Simulation summary

formula	space group	theory	remark	result	experiment
ZrTiO4	Pc	r²SCAN	-	piezoelectric d coefficient for hydrostatic loading 4.3 pC/N; maximum shear piezoelectric coefficient 27.5 pC/N; maximum thickness-shear electromechanical coupling coefficient k² 15.6 %	-
Y2FeH6	Fm-3m	r²SCAN	-	net spin moment 0.22 μB per atom	-
rock salt holmium monobismuthide	-	r2SCAN+rVV10	-	density 10.19 g/cc; ΔE vs. competing phases -274 meV atom⁻¹; electronic DOS g(E_F) 0.12 per eV per atom	-
HfHF3	R-3m	r²SCAN	-	high-frequency dielectric constant ε_∞ 3.75; minimum optical vibrational frequency -205 1/cm; wavenumber of the highest vibrational mode at the Brillouin zone center with TO–LO splitting 1587 1/cm; highest principal index of refraction 2.29; largest principal value of Z*(Hf) 6.10 e	-
SnF4	I4/mmm	r2SCAN+rVV10	-	V/N 12.7 Å³/atom	volume 13.01 Å³/atom (diffraction)
CaCuGa3	I4mm	r²SCAN	-	ω_max(Γ) without LO-TO splitting 233 1/cm; minimum optical vibrational frequency 92 1/cm; frequency ω for in-phase motion of calcium and its periodic copies 152 1/cm	-
lithium carbodiimide (Li2CN2)	R-3m, rhombohedral	TASK	-	computed VBM–CBM gap 5.72 eV	-
cesium ditungstate (Cs2W2O7)	Cmce, orthorhombic	r²SCAN	without LO-TO splitting	highest optical phonon frequency at Γ 973 1/cm	-
CsLiS	P4/nmm, tetragonal	HSE06	-	computed VBM–CBM gap 3.45 eV	-
LiCaPb	P-6m2, hexagonal	r²SCAN	-	V/N 25.8 Å³/atom	volume 25.73 Å³/atom (293 K, diffraction)
ThSiSe	I4/mmm, tetragonal	r2SCAN+rVV10	-	net spin moment 0.00 μB per atom	-
SrMg4Si	Cmcm, orthorhombic	r²SCAN	-	r2SCAN resistivity of a square wire of width 8 nm at room temperature 18.5 μΩ·cm	-
ordered Rb0.5Na0.5H	P4/nmm, tetragonal	r2SCAN+rVV10	-	V/N 20.1 Å³/atom	-
cadmium carbodiimide (CdCN2)	R3m, rhombohedral	HSE06	-	computed minimum direct band gap 3.39 eV	-
CuTe2I	P1, triclinic	HSE06+D3	-	computed VBM–CBM gap 1.36 eV	CuTe2I (P21/c): optical gap 1.2 eV (single crystal, 298 K, spectral reflectance)
La2O(IO3)(IO4)	Pc, monoclinic	r2SCAN+rVV10	-	density 6.05 g/cc; ΔE vs. competing phases 56 meV atom⁻¹; cohesive energy per atom 4.72 eV atom⁻¹	-